Computed values

Within DFT-r2SCAN, orthorhombic Li2GeS3 [Cmc21] is found to have a calculated band gap of 2.8 eV. Within DFT-r2SCAN, rhombohedral ordered K0.5Na0.5NbO3 [R3] is found to have a formation energy of -2.7 eV per atom. CsCaICl2 [I4/mcm] was studied in r²SCAN+rVV10, where its magnetic moment equals 0.0 μB per atom. triclinic Hg8Sb3O4F15 [P-1] was studied in r²SCAN with independent particles and HSE06's gap, at long wavelengths, where its long-wave birefringence by independent particles equals 0.177 and its long-wave refractive index by independent particles equals 1.84. Within r²SCAN with spin-orbit coupling, Cd2PI [P-42c] is found to have a split-off energy of the valence edge in r2SCAN of 0.265 eV, a spin splitting at the valence edge in r2SCAN of 0.000 meV, a Rashba coefficient of the valence edge in r2SCAN of 0.05 eV Å, a spin splitting at the conduction edge in r2SCAN of 0.000 meV and a Rashba coefficient of the conduction edge in r2SCAN of 0.02 eV Å. triclinic Tl3MoO4(HSeO3)·2H2O [P1] was studied in DFT-HSE06, where its calculated least direct gap equals 4.30 eV and its calculated band gap with spin-orbit coupling equals 4.13 eV. chalcopyrite MnGeAs2 was studied in DFT-r2SCAN, where its electron effective mass equals 0.75 electron masses. Within a learned potential, which relaxed it where DFT didn't, rhombohedral LiWO3 [R3c] is found to have a volume, as a learned potential alone relaxes it of 10.23 Å³ per atom, a formation energy, as a learned potential alone relaxes it of -2.242 eV per atom and an energy above rivals, as a learned potential alone relaxes it of 64 meV per atom. Within r²SCAN+rVV10, Cs2TlSbI6 [C2/m] is found to have a formation energy of -1.0 eV per atom. orthorhombic Sr2CaICl5 [Pca21] was studied in r²SCAN, of the electrons alone, at long wavelengths, where its birefringence equals 0.019 and its refractive index equals 1.750. trigonal Li2CuSn2 [P-3m1] was studied in DFT-r2SCAN, where its formation energy equals -0.3 eV per atom. monoclinic KAuI3 [C2/m] was studied in r²SCAN+rVV10 with independent particles and HSE06's gap (remark: on HSE06's gap), where its limiting solar efficiency of a film 30 nm thick equals 19.9 % and its absorption coefficient at 589 nm equals 41.01 per μm. Within r²SCAN+rVV10, trigonal CaAgI [P-3m1] is found to have a magnetic moment of 0.0 μB per atom. rhombohedral ErOBr [R-3m] was studied in r²SCAN+rVV10, where its volume equals 20 Å³ per atom. Lu2O2IBr [R-3m] was studied in DFT-r2SCAN, where its holes' distance to the next band at their edge equals 0.00 eV, its electrons' least distance to the next band, among the states near their edge equals 0.00 eV, its holes' least distance to the next band, among the states near their edge equals 0.00 eV and its mean hole mass within the layers in r2SCAN equals 0.62 mₑ. monoclinic Sn3Se2S4 [C2/m] was studied in Boltzmann equation in r²SCAN+rVV10, where its mean lattice thermal conductivity at 300 K by the Boltzmann equation in r2SCAN equals 6.84 W/(m K), its lattice thermal conductivity in its worst direction at 300 K by the Boltzmann equation in r2SCAN equals 1.67 W/(m K), its share of the lattice thermal conductivity that is tunnelling between modes at 300 K by the Boltzmann equation in r2SCAN equals 4 %, its mean width of the phonons, as a share of their frequency, in r2SCAN with dispersion forces at 300 K equals 1.9 % and its ratio of the lattice thermal conductivity in r2SCAN with dispersion forces at 300 K in the best direction to that in the worst equals 6.2. Within at 0 K, r²SCAN, trigonal NaLiZnS2 [P3m1] is found to have a largest clamped Pockels coefficient r of 2.06 pm/V, a clamped n³r in the best direction of 19.4 pm/V and a largest clamped n³r over the permittivity along the field of 2.10 pm/V. Within DFT-PBE, cubic Ac4In3 [I-43d] is found to have a volume of 38 Å³ per atom. Within r²SCAN+D4, RhTe6I3 [R-3c] is found to have a density of 5.94 g/cm³ and an energy above competing phases of -37 meV/atom. Within DFT-r2SCAN, tetragonal SrIn7 [P4/mmm] is found to have a share of sunlight that a flat surface absorbs of 15 %, a plasmonic quality −ε1/ε2 at 532 nm of 1.90, a reflectance at 532 nm of 84 %, a transmittance of daylight through a film 10 nm thick of 17 % and a contrast of the reflectance between polarisations at 532 nm of 2 points. monoclinic Sn2SiF8 [C2] was studied in r²SCAN+rVV10, where its magnetic moment equals 0.0 μB per atom. Within rev-vdW-DF2, tetragonal LiCa2SbTe4 [I4/mmm] is found to have a magnetic moment of 0.0 μB per atom. Within DFT-HSE06, hexagonal Pb3CdO4 [P63/m] is found to have a calculated band gap of 3.4 eV. Within DFT-r2SCAN, CaPd3 [Pm-3m] is found to have a density of 8.74 g/cm³, an energy above competing phases of 49 meV/atom, a cohesive energy of 4.12 eV/atom and a states at Fermi level of 0.72 per eV per atom. AcGaO3 [Pm-3m] was studied in a calculation of effective masses (r²SCAN on HSE06's structure, without spin-orbit coupling), where its hole mass in the lightest direction equals 1.30 mₑ, its hole mass in the heaviest direction equals 1.30 mₑ, its holes' distance to the next band at their edge equals 1.04 eV, its electrons' least distance to the next band, among the states near their edge equals 0.58 eV and its holes' least distance to the next band, among the states near their edge equals 0.00 eV. Within DFT-r2SCAN, rhombohedral TaS2 [R-3m] is found to have a spin polarisation of the current, negative for the minority spin of 0.0 %, a lowest plasma frequency of any direction of 1.49 eV, a highest plasma frequency of any direction of 5.73 eV, a resistivity times mean free path of 14.0 10⁻¹⁶ Ω m², a resistivity times mean free path, along the best axis of 9.7 10⁻¹⁶ Ω m² and a resistivity times mean free path, along the worst axis of 123.3 10⁻¹⁶ Ω m². rhombohedral K4MgSb2 [R-3m] was studied in r²SCAN+rVV10, where its volume equals 45 Å³ per atom. orthorhombic KLi2P [Pmmn] was studied in DFT-HSE06, where its calculated least direct gap equals 1.69 eV. Within DFT-r2SCAN, VMo2Re [F-43m] is found to have a density of 12.08 g/cm³, an energy above competing phases of 34 meV/atom, a cohesive energy of 6.05 eV/atom and a states at Fermi level of 0.49 per eV per atom. rhombohedral Ge2TeI2 [R-3m] was studied in optB86b-vdW, where its formation energy equals -0.2 eV per atom. orthorhombic CsYZnSe3 [Cmcm] was studied in r²SCAN+rVV10, where its volume equals 30 Å³ per atom. Experimentally, it has a volume of 29.82 Å³/atom (153 K, diffraction). Within DFT-r2SCAN, hexagonal Ru3B5 [P-6m2] is found to have a formation energy of -0.3 eV per atom.